Computed values

According to HSE06, cubic antiperovskite Ca$_{3}$GeO (+1% biaxial strain parallel to (001)) has a calculated minimum direct band gap of 0.470 eV. When Ca3GeO (Imma) is measured, the optical gap is 0.8 eV (from a Tauc plot for a direct gap, at room temperature, by diffuse reflectance, on a pressed powder).
According to vdW-DF3-opt1, Hf$_{2}$Pt$_{2}$Se$_{5}$Te$_{3}$ (space group Pm) (remark: doubtful: it includes the strain energy of another functional's geometry) has a formation energy of -0.7 eV atom⁻¹.
According to MS-PBEl, intermetallic Mg$_{3}$La$_{4}$Sn (space group R$\bar{3}$m) has a calculated energy gap of 0.0 eV.
According to LDA, TiCoGeSi (space group Pmn2$_{1}$) has a density of states N(E) averaged over approximately E$_{F}$ ± 0.2 eV of 0.554 states/eV per atom.
At the PBEsol level, the magnesium zinc oxide Mg$_{2}$ZnO$_{3}$ (space group I4/mmm) shows a frequency of the lowest Γ-point optical mode (negative values denote imaginary frequencies) of 159.8 cm^-1, an average high-frequency dielectric constant of 3.840, a directionally averaged long-wavelength refractive index of 1.960 and a birefringence (n$_{e}$ − n$_{o}$) of -0.027.
According to SevenNet-l3i5 (machine-learned potential), Zn3HgSe4 (space group Pmm2) has a G$_{Hill}$ of 18.63 GPa, a Young's modulus (Voigt–Reuss–Hill average) of 49.91 GPa, a ν$_{VRH}$ of 0.339, a longitudinal wave speed c$_{L}$ in a polycrystal of 3.621 km s⁻¹, a speed of sound (shear waves, polycrystal) of 1.786 km s⁻¹ and a Debye temperature (elastic) of 203.3 K.
According to r²SCAN, Cs$_{2}$K$_{2}$Zn$_{4}$Sb$_{3}$P (space group Cm) has a calculated energy gap of 0.4 eV.
At the PBEsol level, TiSiGe (space group Amm2) ((010) plane strained biaxially by +1.5%, remaining dimensions unchanged) shows a density of states N(E) averaged over approximately E$_{F}$ ± 0.2 eV of 0.286 states/eV per atom, an energy relative to the unstrained structure of 6.126 meV atom⁻¹ and a mean in-plane stress σ$_{∥}$ (positive = tensile) of 4.274 GPa.